Compound & Symmetry & System & measured & Functional & Atomic volume [A^3/atom] \\
\hline
orthorhombic In$_3$Ni$_2$Sr$_3$ & Cmcm & non-spin-polarized & - & r2SCAN & 27 \\
orthorhombic C$_2$TaTh & Pnma & - & - & r2SCAN & 15 \\
TmAsS & Pnma & - & - & r2SCAN & 20 \\
tetragonal BNdRe$_2$Si$_2$ & P4/mmm & - & - & r2SCAN & 16 \\
monoclinic Cd$_2$MgTe$_3$ & Cc & - & - & r²SCAN+rVV10 & 34 \\
trigonal Ga$_4$Li$_5$ & P$\bar{3}$m1 & - & - & r2SCAN & 15 \\
triclinic MnS$_{23}$Sc$_{24}$Se$_{24}$ & P1 & - & - & r2SCAN & 22 \\
Br5 N1 O1 Rb2 Ru1 & No. 62 & - & - & r²SCAN+rVV10 & 28 \\
cubic LiNiScSn & F$\bar{4}$3m & - & - & r2SCAN & 16 \\
hexagonal AuMg$_3$ & P6$_3$cm & - & AuMg3 (P-3c1): volume = 19.73 Å³/atom (diffraction) & r2SCAN & 20 \\
tetragonal BN$_2$Na$_2$Rb & I4/mmm & - & - & r2SCAN & 16 \\
tetragonal Al$_8$V & I4/mmm & - & - & r2SCAN & 16 \\
Ni5Pt & Cmmm & - & - & r2SCAN & 11 \\
triclinic Al$_8$C$_{32}$PN$_{15}$H$_{32}$Br$_{24}$ & P1 & - & - & r²SCAN+D4 & 16 \\
tetragonal O$_5$Sb$_5$Y$_9$ & P4/n & - & - & r²SCAN+rVV10 & 22 \\
cubic AlOSr$_3$ & Pm$\bar{3}$m & - & - & r2SCAN & 28 \\
rock-salt PbS & - & - & volume = 25.86 Å³/atom (120 K, diffraction) & optB86b-vdW & 26 \\
weberite-type La$_3$O$_7$Ta & Cmcm & - & - & HSE06 & 15 \\
monoclinic ordered Mg$_{0.4}$Zn$_{0.6}$Se$_{0.2}$S$_{0.8}$ & Cm & - & - & r2SCAN & 21 \\
thortveitite-type In2Ge2O7 & C2/m & - & volume = 12.73 Å³/atom (300 K, diffraction) & PBE0 & 13 \\
monoclinic HgNa$_2$SiTe$_4$ & C2 & - & - & r²SCAN+rVV10 & 32 \\
Na5V2N5 & C2/m & - & - & revTPSS & 13 \\
tetragonal ordered Cd$_{0.5}$Zn$_{0.5}$GeAs$_2$ & I$\bar{4}$ & - & - & r²SCAN+rVV10 & 24 \\
tetragonal CuO$_2$SeSr$_2$ & P4/mmm & - & - & r2SCAN & 18 \\
LaPt2Al2 & Cmme & no spin & - & r2SCAN & 19 \\
monoclinic O$_{12}$Si$_5$Tl$_4$ & C2/c & - & volume = 16.57 Å³/atom (293 K, diffraction) & PBE0 & 17 \\
rhombohedral Bi$_2$SrTe$_4$ & R$\bar{3}$m & - & - & r²SCANh & 37 \\
La2Mg2GeO7 & P-421m & - & - & r2SCAN & 14 \\
orthorhombic SSb$_2$Te$_2$ & Pnma & - & - & r²SCAN+rVV10 & 30 \\
Ba15LaCu8O24 & C2 & - & - & r²SCAN+U & 17 \\
orthorhombic Ag$_7$Cr$_8$CuS$_{32}$Zr$_8$ & Fmm2 & - & - & r2SCAN & 20 \\
LaY11In12S36 & Pm & - & - & HSE06+D3 & 26 \\